Ruddlesden–Popper Sr3Ti2O7 (I4/mmm): theory against experiment

Lattice constant c. Calculations give 20.3 Å with r2SCAN+D4, 20.66 Å with RPBE, 20.53 Å with LAK, 20.22 Å with DFT-PBEsol, 20.47 Å with DFT-PBE, 20.81 Å with vdW-DF2, 20.41 Å with optB88-vdW, 20.28 Å with vdW-DF-cx, 20.34 Å with DFT-r2SCAN, 20.29 Å with DFT-HSE06, 20.46 Å with B3LYP, 20.01 Å with DFT (LDA), 20.08 Å with HSE06+D3 and 20.11 Å with HSEsol. Experiment gives 20.38 Å (Sr3Ti2O7 type) and 20.4 Å (Ruddlesden-Popper).

Static dielectric constant. Calculations give 117.6 with r2SCANh, 131.1 with DFT-r2SCAN, 130.7 with DFT-PBEsol, 172.5 with PBE0, 95.03 with r2SCAN+D3(BJ), 103.5 with r2SCAN+D3(BJ)-ATM and 160.9 with DFT-HSE06. Measurements give 57.9 (ceramic, at 2.5 GHz).

Lattice constant a. Calculations give 3.927 Å with B3LYP, 3.914 Å with optB88-vdW, 3.892 Å with PBE0, 3.928 Å with LAK, 3.895 Å with DFT-HSE06, 3.972 Å with RPBE, 3.935 Å with DFT-PBE, 3.847 Å with DFT (LDA), 3.902 Å with DFT-r2SCAN, 3.889 Å with r2SCAN+D3, 3.887 Å with DFT-PBEsol, 3.861 Å with HSEsol, 3.89 Å with SCAN and 3.899 Å with vdW-DF3-opt2. Experiment gives 3.899 Å (diffraction), 3.899 Å (Ruddlesden-Popper n=2) and 3.899 Å (295 K, powder XRD).

Electronic dielectric constant. Calculations give 5.439 with DFT-PBEsol, 4.25 with HSE06 with independent particles, by independent particles on HSE06's bands, 4.867 with AK13, 4.61 with r2SCANh, 4.9 with DFT-r2SCAN, 4.905 with r2SCAN+D3(BJ)-ATM, 4.905 with r2SCAN+D3(BJ), 4.43 with PBE0, 4.51 with HSE06, on the structure from r2SCAN, 4.5 with DFT-HSE06 and 4.48 with r2SCAN shifted to the HSE06 gap. In the lab it is 4.7 (powder, infrared reflectivity fit).

Band gap. Calculations give 1.91 eV with DFT-PBE, 2.62 eV with MGGAC, 3.21 eV with r2SCANh, 1.90 eV with r2SCAN's gap plus its shift to 300 K, by r2SCAN's harmonic phonons, and in part a learned potential's expansion of a structure that it relaxed and DFT didn't, on the r2SCAN structure, 4.49 eV with r2SCAN0, on the r2SCAN structure, 1.86 eV with DFT (LDA), 3.44 eV with DFT-HSE06, 8.74 eV with LC-ωPBE, on the r2SCAN structure, 4.22 eV with PBE0, 3.73 eV with GW (G₀W₀@r2SCAN), 3.15 eV with PBEsol with ACBN0's U's, on the r2SCAN structure, 1.92 eV with DFT-PBEsol, 2.34 eV with SCAN and 2.35 eV with DFT-r2SCAN. In the lab it is 3.44 eV (powder, 295 K, diffuse reflectance) and 3.2 eV (layered perovskite).

Volume. Calculations give 13.19 Å³/atom with DFT-PBE, 12.81 Å³/atom with SCAN, 12.81 Å³/atom with DFT-HSE06, 12.34 Å³/atom with DFT (LDA), 12.88 Å³/atom with MS2, 13.15 Å³/atom with B3LYP, 12.8 Å³/atom with PBE0, 12.96 Å³/atom with PET-OMat-S+D3(BJ) (machine-learned potential), 12.49 Å³/atom with HSEsol, 13.03 Å³/atom with optB88-vdW, 12.73 Å³/atom with DFT-PBEsol, 12.44 Å³/atom with HSE06+D3, 12.91 Å³/atom with DFT-r2SCAN and 12.79 Å³/atom with AM05. Experiment gives 12.92 Å³/atom (diffraction).